Computed values

[PBE+D3] PbAu2S3 (space group Cc), -0.5% uniaxial strain parallel to [010]: electron effective mass = 0.36 m_0
[HSE06@PBE] GaS, isolated sheet, cell parameters taken from GaSe: calculated E_gap = 2.1 eV
[DFT (PBE)] Ga2Pt (space group P4/mmm): volume per atom = 18 Å³/atom [observed: Ga2Pt (Fm-3m): volume 17.21 Å³/atom (diffraction)]
[PET-OMat-S (machine-learned potential)] Cd4SSeTe2 (space group Pmm2): volume per atom = 26 Å³/atom
[BLYP] Al3Ga2P2As3 (space group Cm): volume per atom = 24 Å³/atom
[PBE0@PBE] SrAs2O6 (space group P-31m), at 2 GPa: calculated minimum direct band gap = 6.784 eV
[PBE+D3(BJ)+U] ZnSnO2 (space group Pmm2): calculated E_gap = 1.3 eV
[MACE-MPA-0 (machine-learned potential)] CdFeCs2Ge6N6 (space group Fm-3m): volume per atom = 32 Å³/atom
[DFT (PBEsol)] Mo2W (space group P-3m1), +1% (0001) biaxial strain, out-of-plane dimension fixed: min. optical phonon freq. at Γ (imag. as negative) = 172.5 1/cm
[DFT (PBE)] In3AsSb2 (space group I4/mmm), under biaxial strain of -3% in the (001) plane: volume per atom = 26 Å³/atom
[DFT (r2SCAN)] Al2In2PAs3 (space group R3m), under biaxial strain of -1.6% in the (11-20) plane: DOS near EF (about ±0.2 eV) = 0.406 states/eV per atom, energy difference ΔE with respect to the unstrained lattice = 3.714 meV per atom, mean in-plane stress σ∥ (positive = tensile) = -2.039 GPa
[DFT (r2SCAN)] Sn2Cd2AsP3 (space group Pc): ΔHf = -0.2 eV/atom
[rev-vdW-DF2] CdI2-type CoBr2, nonmagnetic calculation: volume per atom = 21 Å³/atom
[LDA (VWN)] CuPt-ordered GaInSb2 (remark: doubtful: it includes the strain energy of another functional's geometry): ΔE relative to P3m1 = -2.08 meV per atom
[DFT (PBEsol)] Ge3Si (space group P-6m2) (remark: without LO-TO splitting): highest phonon wavenumber at q = 0 (without LO–TO splitting) = 400 1/cm
[DFT (PBE)] CaGeSn2O6 (space group P4/mmm): calculated minimum direct band gap = 2.460 eV
[GFN1-xTB (tight binding)] MoWSe4 (space group P-6m2), under biaxial strain of -1.2% in the (0001) plane (remark: doubtful: it relaxed to a cell whose proportions differ from the given one's by over 8%): energy difference ΔE with respect to the unstrained lattice = 3.134 meV per atom, mean in-plane stress σ∥ (positive = tensile) = -2.190 GPa
[DFT (PBEsol)] CuVI2H (space group P2/m), cell parameters taken from VCuI2F: magnetic moment = 0.0 Bohr magnetons per atom
[DFT (LDA)] Co5IrMoTa (space group Amm2), under biaxial strain of +3% in the (001) plane: calculated E_gap = 0.0 eV
[PET-OMat-S (machine-learned potential)] TiZrSr2O6 (space group I4/m), under biaxial strain of +1.5% in the (110) plane: volume per atom = 13 Å³/atom
[PET-OMat-S (machine-learned potential)] rutile TiO2: min. optical phonon freq. at Γ (imag. as negative) = -118.7 1/cm
[DFT (PBE)] TlCs4F5 (space group C2/m): ΔHf = -2.4 eV/atom
[HSE06@PBE] MgZnO2 (space group Pmc21): calculated minimum direct band gap = 3.870 eV [observed: MgZnO2 (alloy, P63mc): band gap 4.5 eV (film)]
[DFT (LDA)] Sb4S3Te3 (space group Immm), under 8 GPa pressure: maximum first-shell Sb–neighbour separation r_max = 3.084 Å, ΔV/V = -10.66 %